First-principles data

r2SCAN+SOC predicts that the (010) surface of PtPdGeSi (Pmc21) (6.1 Å film) has a work function Φ of 4.27 eV.
DFT-PBE predicts that Hf5TiN6 (No. 164) has an a-axis lattice constant of 3.190 Å and a unit-cell edge length c of 15.56 Å.
DFT-PBEsol predicts that Sb replacing Se (SbSe) (site 6 of 7) in a sheet of Pt4Se7Te (dopant: Sb, 7.14%) has a calculated energy of the lowest unoccupied state relative to the highest occupied state of 0.000 eV.
DFT-PBEsol predicts that the (11-20) surface of Fe3Ge2 (P-6m2) (7.9 Å film) has a specific surface energy of 1.82 J m⁻².
PBE+D3 gives the (110) surface of chalcopyrite ZnGeP2 (I-42d) (7.8 Å film) (remark: doubtful: it includes the strain energy of another functional's geometry) a specific surface energy of 1.00 J m⁻².
DFT (LDA) gives Ge substituting for Si (next to 2 Si, 3 Ti and 4 Zr) in ZrTiSi2 (Pmn21) (1 in 16) an average DOS within approximately ±0.4 eV of the Fermi level of 0.378 states/eV per atom.
DFT-PBE predicts that a neutral Zn vacancy (4-fold site) in CaZn2AsBi (P3m1) (30-atom cell) has an average nearest-neighbor outward relaxation at the defect site of -0.241 Å and a displacement d_max of the most displaced host atom of 0.377 Å.
DFT-r2SCAN predicts that Sn replacing Ga (SnGa) (site 2 of 3) in In2Ga3PAs4 (No. 8) (1 out of 9) (remark: doubtful) has a substitution energy of 1.18 eV.
DFT-r2SCAN predicts that a (100)-oriented surface of ZrTiPt2Si2 (No. 31) (5.8 Å thick film) has a nearest-neighbor distance averaged over all atoms of 2.490 Å, a film thickness (nucleus to nucleus) of 4.144 Å and a shortest nearest-neighbor distance of 2.317 Å.
DFT-PBEsol predicts that Li3AgCl4 (R-3m) has a calculated band gap of 3.15 eV.
PET-OMat-S (machine-learned potential) gives a neutral Al vacancy (site 2 of 4) in GaAlAsSb (Pm) (32-atom cell, from the pure elements) a defect formation energy of 2.13 eV.
PET-OMat-S (machine-learned potential) gives Cs9K3In2As6 (Pm) a formation energy of -0.39 eV atom⁻¹.
DFT-PBE predicts that a thin film exposing the (001) face of manganese aluminum germanide (MnAlGe) (t ≈ 12 Å, outermost Al atoms replaced with In) has an average DOS within approximately ±0.2 eV of the Fermi level of 0.480 states/eV per atom, a spin polarisation in the vicinity of the Fermi level of -17.88 % and a highest spin moment of any atom of 1.854 Bohr magnetons.
GLLB-SC predicts that W3MoS5TeSe2 (No. 6) (remark: doubtful) has a conduction-band effective mass of 0.57 mₑ.
RPBE+D3 predicts that a two-dimensional (2D) nanosheet of arsenic triselenide (As2Se3) (No. 12) (1L) has a calculated band gap of 0.82 eV. When bulk As2Se3 (amorphous) is measured, the optical gap is 1.7 eV (optical absorption edge).
DFT-PBEsol gives Zr replacing Hf (ZrHf) in HfTeF2 (No. 123) (1 out of 8) an a-axis lattice constant of 4.134 Å, a unit-cell edge length c of 5.481 Å, an average distance from the dopant site to its 4 nearest neighbors of 2.081 Å and a relative change in volume per atom of 0.185 %.
DFT-PBEsol gives a neutral C interstitial (C_i) in Nb5Te4 (No. 87) (27-atom simulation cell, Te-rich chemical potentials) a defect formation energy of 1.69 eV.
MACE-MPA-0 (machine-learned potential) gives HfWTe8 (No. 89) a C44 of 19.56 GPa.
DFT-PBE predicts that a neutral Al vacancy (site 1 of 2) in InGa3Al2N6 (Cm) (36-atom cell) has a net spin magnetic moment per cell of 3.001 Bohr magnetons and a highest spin moment of any atom of 0.444 Bohr magnetons.
PET-MAD-S 1.6 (machine-learned potential) predicts that a (110)-oriented surface of Re2AlB2 (No. 65) (5.8 Å thick film) has a specific surface energy of 2.94 J m⁻².
PBE+D3(BJ) gives Sn2S3Se (No. 6) a calculated band gap of 0.94 eV.
optB88-vdW predicts that a (110)-oriented surface of fergusonite yttrium niobate (No. 15) (14.4 Å thick film) has an EA of 2.15 eV.
DFT-r2SCAN predicts that a (100)-oriented surface of B11 TiAg (No. 129) (4.3 Å thick film) has an average DOS within approximately ±0.2 eV of the Fermi level of 1.347 states/eV per atom.
DFT (LDA) gives Sb replacing Sn (SbSn) (site 2 of 2) in Ag3Au3Sn2 (No. 187) (1 out of 6) (remark: doubtful) an average DOS within approximately ±0.4 eV of the Fermi level of 0.274 states/eV per atom.
DFT (LDA) gives thallium hexachlorostannate (Tl2SnCl6) (No. 225) a mean atomic volume of 24.1 Å^3/atom. Experiment gives it a volume of 27.53 Å³/atom (diffraction).
DFT-PBE gives TaReSi4 (No. 12) a formation energy of -0.38 eV atom⁻¹.
DFT-PBE predicts that the (11-20) surface of B2NP (R3m) (5.8 Å film) (remark: doubtful: it includes the strain energy of another functional's geometry) has a specific surface energy of 0.02 J m⁻².
PET-MAD-S 1.6 (machine-learned potential) predicts that Nb replacing Mo (NbMo) in W2MoSi6 (No. 21) (1 out of 4) has a substitution energy of -0.28 eV.
DFT-PBE predicts that Pb2RuSnO6 (No. 87) has a net spin moment of 0.20 Bohr magnetons per atom.
AM05 predicts that HfZrSiGe (No. 31) (remark: doubtful: it includes the strain energy of another functional's geometry) has a formation energy of -0.90 eV atom⁻¹.
DFT-PBEsol gives Au replacing Hg (AuHg) in Mg2HgSeTe2 (No. 119) (1 out of 5) a substitution energy of 0.97 eV.
DFT-PBE predicts that LuAlO3 (R-3c) has a mean atomic volume of 10.0 Å^3/atom.